Computed values

Ag1 H2 K1 in R3m, no. 160 | MACE-MPA-0+D3(BJ) (machine-learned potential) | E<sub>f</sub> 0.20 eV per atom
Ga1 In1 La2 O6 in R-3, no. 148 | DFT-LDA | E<sub>f</sub> -2.90 eV per atom
Mo1 Ta5 in Cmmm, no. 65 | PET-MAD-S 1.6 (machine-learned potential) | E<sub>f</sub> -0.07 eV per atom
Ge2 Ni1 Ru1 Sr1 in I-4m2, no. 119 | AM05 | E<sub>f</sub> -0.49 eV per atom
Nb1 Ru1 Ta1 V1 in Imma, no. 74 | AM05 (remark: doubtful: it includes the strain energy of another functional's geometry) | E<sub>f</sub> -0.18 eV per atom
hexagonal yttrium indium oxide in P6<sub>3</sub>cm, no. 185 | MACE-MPA-0 (machine-learned potential) | E<sub>f</sub> -2.73 eV per atom
Cl1 Co1 O6 Sr1 in P312, no. 149 | MS2 | E<sub>f</sub> -0.94 eV per atom
Cd3 Pb1 Se4 in R3m, no. 160 | DFT-LDA | E<sub>f</sub> -0.43 eV per atom
As1 Ga1 In4 Sb4 in R3m, no. 160 | SCAN (remark: doubtful: it includes the strain energy of another functional's geometry) | E<sub>f</sub> -0.18 eV per atom
Co5 In3 in Im-3m, no. 229 | DFT (PBEsol) | E<sub>f</sub> 0.21 eV per atom
Al4 As7 In3 in R3m, no. 160 | DFT (PBEsol) | E<sub>f</sub> -0.31 eV per atom
Al1 Mo1 W1 in I4mm, no. 107 | HSE06 hybrid DFT (remark: doubtful: it includes the strain energy of another functional's geometry) | E<sub>f</sub> -0.07 eV per atom
Ti3HfAl2C2 in P3m1 | r²SCAN+D3(BJ)-ATM+SOC | E<sub>f</sub> -0.80 eV per atom
Cd2 Mg2 S3 Se1 in Amm2, no. 38 | vdW-DF3-opt2 (remark: doubtful: it includes the strain energy of another functional's geometry) | E<sub>f</sub> -1.10 eV per atom
monoclinic gallium(III) oxide | PBEsol+D3(BJ) (remark: doubtful: it includes the strain energy of another functional's geometry) | E<sub>f</sub> -1.92 eV per atom [observed: formation enthalpy = -2.258 eV/atom (298 K, Kubaschewski thermochemical tables)]
BaGeP2 in I-42d | DFT (PBEsol) | E<sub>f</sub> -0.59 eV per atom